First-principles data

Calculations on B2 PdCu (No. 221) (under an applied pressure of 4 GPa) with MS-B86bl yield a mean atomic volume of 13 Å³/atom. In experiments on PdCu (Pm-3m) at ambient pressure, the volume is 13.34 Å³/atom (diffraction).
With vdW-DF2, we obtain for trigonal TaV2N3 (No. 157) a formation enthalpy of -0.9 eV atom⁻¹.
With HISS, we obtain for chalcopyrite ZnSiN2 (under biaxial strain of +2% in the (110) plane, other dimensions fixed) (remark: without LO-TO splitting) a highest optical phonon frequency at Γ of 897 1/cm.
Calculations on Mg2HgO3 (C2/c) with GGA-PBEsol yield a G_VRH of 53.36 GPa, an E_VRH of 142.1 GPa, a Hill-averaged Poisson ratio of 0.331, a longitudinal sound speed in the polycrystalline material of 5.358 km/s, a S-wave velocity of the polycrystalline material of 2.692 km/s and a Debye temperature from elastic constants of 402.1 K.
Calculations on monoclinic Zr2TaNbO8F2 (No. 3) with TM yield a mean atomic volume of 13 Å³/atom.
Calculations on hexagonal CuS (No. 186) ((0001) in-plane biaxial strain of -2.4%) with HSE yield a theoretical bandgap energy of 0.0 eV.
Calculations on trigonal NaAlS2 (No. 164) with GGA-PBEsol (remark: without LO-TO splitting) yield a highest optical phonon frequency at Γ of 448 1/cm.
Calculations on tetragonal Zr4AgGa (No. 97) with vdW-DF-C09 yield a mean atomic volume of 20 Å³/atom.
Calculations on tetragonal WNi4 (No. 139) (constrained to the WRh4 lattice) with GGA-PBEsol yield a density of states within about 0.2 eV of the Fermi energy of 1.679 states/eV per atom, a spin polarization P close to the Fermi level of -49.83 % and a maximum atom-resolved spin moment of 0.710 μB.
With r²SCAN, we obtain for orthorhombic Ag2CdPbS2Se2 (No. 42) a ρ of 5.822 g/cc, an avg. NN distance r_NN of 2.564 angstrom, an a-axis lattice constant of 8.318 angstrom, a length of lattice vector b of 8.535 angstrom, a c of 12.17 angstrom and an average Pb-site bond length (4 nearest neighbors) of 2.617 angstrom.
Calculations on Pd3Nb2O8 (P-1) (on the lattice of Cu3Nb2O8) with GGA-PBEsol (remark: doubtful: two programs disagree under PBEsol) yield a density of states within about 0.4 eV of the Fermi energy of 0.292 states/eV per atom.
With HSE, we obtain for La2CoNiO6 (R-3) a theoretical bandgap energy of 1.7 eV.
With HSE, we obtain for monoclinic ZnWO4 (+2% [010] uniaxial strain) a distance from O to its farthest first-shell neighbor of 2.147 angstrom and an average transverse strain of -0.490 %.
Calculations on monoclinic In3GaSe3S (No. 8) (under an applied pressure of 4 GPa) with HSE06+D3(BJ) (remark: without LO-TO splitting) yield a highest optical phonon frequency at Γ of 318 1/cm.
With LDA, we obtain for K2PbSnCl6 (R3) a formation enthalpy of -1.6 eV atom⁻¹.
Calculations on tetragonal Sn4GeTe5 (No. 79) with r²SCAN yield a hole effective mass (harmonic mean over directions) of 0.115 m_e.